Within r²SCAN+rVV10, C30H32N2 (space group P-1) is found to have a hole effective mass at 14° from the a axis of 4.4 m0 and a m_h* (14° from b) of 15 m0.
Within r2SCAN meta-GGA, B2CoMn (space group Pmn21) is found to have a manganese 3d occupation number per atom of 5.8, a barycentre of the filled part of the Mn 3d band referenced to the Fermi energy of -2.75 eV, a cobalt 3d occupation number per atom of 7.8, a barycentre of the filled part of the Co 3d band referenced to the Fermi energy of -2.46 eV, a boron 2p occupation number per atom of 2.7 and a barycentre of the filled part of the B 2p band referenced to the Fermi energy of -5.55 eV.
GaLa2Sn2 (space group C2/m) was studied in r2SCAN meta-GGA, where its interband imaginary permittivity ε″ at 0.5 eV equals 35, its interband imaginary permittivity ε″ at 0.75 eV equals 28, its interband imaginary permittivity ε″ at 1 eV equals 25, its interband imaginary permittivity ε″ at 1.25 eV equals 24, its interband imaginary permittivity ε″ at 1.5 eV equals 20 and its interband imaginary permittivity ε″ at 2 eV equals 22.
InNZr2 (space group R-3m) was studied in r2SCAN meta-GGA, where its σ_abs/V for a small spherical nanoparticle in water at λ = 400–700 nm equals 14 μm²/μm³ and its σ_abs/V for a small spherical nanoparticle in water at λ = 700–1350 nm equals 4.4 μm²/μm³.
C14H11BrO2S (space group P21) was studied in r²SCAN+rVV10, where its C–H nearest-neighbor distance equals 1.08 Å, its C–O nearest-neighbor distance equals 1.24 Å, its minimum C–C interatomic distance equals 1.35 Å, its C–S nearest-neighbor distance equals 1.70 Å and its C–Br nearest-neighbor distance equals 1.89 Å.
Cs4Mg2PbSn (space group Amm2) was studied in r²SCAN shifted to the HSE06 gap, where its refractive index n_a at 589 nm equals 2.93, its refractive index along the b axis at 589 nm equals 2.30 and its n_c(589 nm) equals 3.50.
Within r2SCAN meta-GGA, Ba2Ge5O18Si3 (space group P-6) is found to have a slope of E_g versus pressure of 56.3 meV/GPa, a calculated change in band gap per unit volumetric strain of -7.00 eV, a calculated direct band gap deformation potential ∂E_g,dir/∂ln V of -7.14 eV and a bulk modulus of 124 GPa.
Au4BiZn (space group P4/mmm) was studied in r2SCAN meta-GGA, where its gold 5d occupation number per atom equals 9.8, its barycentre of the filled part of the Au 5d band referenced to the Fermi energy equals -4.57 eV, its zinc 3d occupation number per atom equals 10, its barycentre of the filled part of the Zn 3d band referenced to the Fermi energy equals -7.88 eV, its bismuth 6s occupation number per atom equals 1.9 and its barycentre of the filled part of the Bi 6s band referenced to the Fermi energy equals -11.10 eV.
AgAuPtZn (space group P4mm) was studied in r2SCAN meta-GGA, where its Bader partial charge averaged over Pt sites equals -0.53 e, its Bader partial charge averaged over Ag sites equals 0.22 e, its Bader partial charge averaged over Au sites equals -0.35 e and its Bader partial charge averaged over Zn sites equals 0.66 e.
Within r2SCAN meta-GGA, Pt6B (space group Fddd) is found to have a Pt–B nearest-neighbor distance of 2.04 Å.
Within r2SCAN meta-GGA, ScZr2Sb2 (space group P4/mbm) is found to have a scandium 3d occupation number per atom of 1.9, a barycentre of the filled part of the Sc 3d band referenced to the Fermi energy of -1.45 eV, a zirconium 4d occupation number per atom of 3.3, a barycentre of the filled part of the Zr 4d band referenced to the Fermi energy of -2.03 eV, an antimony 5s occupation number per atom of 1.5 and a barycentre of the filled part of the Sb 5s band referenced to the Fermi energy of -10.24 eV.
Cs2MnO4Rb (space group Imm2) was studied in r²SCAN+U, where its elastic constant C44 equals 14.8 GPa, its elastic constant C55 equals 6.6 GPa and its elastic constant C66 equals 15.7 GPa.
Within r2SCAN meta-GGA, Al3MnY2 (space group R-3m) is found to have an elastic constant C11 of 162 GPa, an elastic constant C12 of 36.2 GPa, an elastic constant C13 of 38.5 GPa, an elastic constant C33 of 161 GPa, an elastic constant C44 of 59.9 GPa and an elastic constant C14 of -3.2 GPa.
Within HSE06 hybrid DFT, Co2CuLa3O9 (space group P-3c1) is found to have a highest Co on-site moment magnitude within atom-centered spheres of 2.27 μ_B, a highest Cu on-site moment magnitude within atom-centered spheres of 0.94 μ_B and a highest O on-site moment magnitude within atom-centered spheres of 0.15 μ_B.
Ba3Np2O9Pu (space group P-3m1) was studied in r²SCAN+U, where its formation energy from the elements equals -3.38 eV per atom.
Within r²SCAN+rVV10, Pd(BF4)2 (space group C2/m) is found to have a magnetization M of 0.00 Bohr magnetons per atom.
OSi10Sr10 (space group Immm) was studied in r2SCAN meta-GGA, where its worst-axis resistivity scaling figure of merit ρ_0 × λ equals 135 ×10⁻¹⁶ Ω m².
Within r2SCAN meta-GGA, Ga2GeLi2S6 (space group Fdd2) is found to have a Ge–S nearest-neighbor distance of 2.21 Å, a Ga–S nearest-neighbor distance of 2.23 Å and a Li–S nearest-neighbor distance of 2.50 Å.
Within r2SCAN meta-GGA, Ag12Pd5Sr2 (space group R-3m) is found to have a palladium 4d occupation number per atom of 9.5, a barycentre of the filled part of the Pd 4d band referenced to the Fermi energy of -2.29 eV, a silver 4d occupation number per atom of 9.9 and a barycentre of the filled part of the Ag 4d band referenced to the Fermi energy of -4.74 eV.
CsKNp2O7 (space group P4/mmm) was studied in r²SCAN shifted to the HSE06 gap, where its long-wavelength index of refraction equals 2.10, its high-frequency dielectric constant equals 4.40, its index of refraction n for 589 nm light equals 2.19, its long-wavelength birefringence equals 0.029, its Δn at 589 nm equals 0.063 and its constringence equals 16.
Within r2SCAN meta-GGA, Heusler GaNbRu2 is found to have a shear modulus of elasticity of 124 GPa, a Young's modulus of elasticity of 319 GPa, a Poisson's coefficient ν of 0.29, a density of 10.4 g cm⁻³, a bulk modulus of 252 GPa and a universal anisotropy index (5G_V/G_R + K_V/K_R − 6) of 0.00.
CoCu2Pt4 (space group Cmmm) was studied in r2SCAN meta-GGA, where its modulus of the copper nuclear quadrupole coupling e²Qq/h equals 9.90 MHz and its max. NQR freq. (Cu) equals 5.02 MHz.
AgBa2InO4 (space group P4/mmm) was studied in r2SCAN meta-GGA, where its DOS effective mass m_d* of the conduction band equals 0.34 m0, its CB effective density of states at 300 K equals 5e+18 cm⁻³, its energy of the next conduction band above the lowest one equals 2.34 eV, its hole effective mass m_h* equals 0.71 m0, its valence-band density-of-states effective mass equals 1.7 m0 and its N_V (300 K) equals 5.8e+19 cm⁻³.
Ac2MoO8Sb (space group P-1) was studied in r²SCAN+U, where its volume equals 16.1 Å3/atom.
Within r2SCAN meta-GGA, TaVCr (space group Imma) is found to have a modulus of the vanadium nuclear quadrupole coupling e²Qq/h of 0.771 MHz, a max. NQR freq. (V) of 0.163 MHz, a principal EFG component V_zz at the Cr site of -0.44 ×10²¹ V/m², a quadrupole asymmetry parameter for chromium of 1, a modulus of the chromium nuclear quadrupole coupling e²Qq/h of 1.61 MHz and a max. NQR freq. (Cr) of 0.928 MHz.
Within r2SCAN meta-GGA, BaSn(PO4)2 (space group P-3) is found to have a slope of E_g versus pressure of 56.1 meV/GPa, a calculated change in band gap per unit volumetric strain of -3.01 eV, a calculated direct band gap deformation potential ∂E_g,dir/∂ln V of -3.04 eV and a bulk modulus of 53.6 GPa.
Ca6HI2N3 (space group P-3m1) was studied in r2SCAN meta-GGA, where its formation energy from the elements equals -1.22 eV per atom.
Y3AsSe6 (space group Cmc21) was studied in r²SCAN+rVV10, where its volume equals 26.1 Å3/atom.
As measured, C6H4FeN3O4S (P-1) has a volume of 12.53 Å³/atom (200 K, diffraction). Within r²SCAN+rVV10, C6H4FeN3O4S (space group P-1) is found to have a volume of 11.7 Å3/atom.
Within r2SCAN meta-GGA, HfInZn2Zr (space group Amm2) is found to have a Bader partial charge averaged over Hf sites of 1.15 e, a Bader partial charge averaged over Zr sites of 1.16 e, a Bader partial charge averaged over Zn sites of -0.76 e and a Bader partial charge averaged over In sites of -0.79 e.
Zr3Ag2 (space group I4/mmm) was studied in r2SCAN meta-GGA, where its interband imaginary permittivity ε″ at 3 eV equals 17 and its interband imaginary permittivity ε″ at 5 eV equals 7.3.
Within r²SCAN+U shifted to the HSE06 gap, FeO6PdSb (space group P-31c) is found to have an energy at which direct absorption first reaches 1 per micrometre of 2.91 eV, a calculated absorption onset relative to the band gap of 0.15 eV, an energy at which direct absorption first reaches 10 per micrometre of 3.17 eV, a direct-transition absorption coefficient α(589 nm) of 0.00 per μm and an ideal solar cell efficiency for a 0.5 μm thick absorber with direct absorption only of 5.5 %.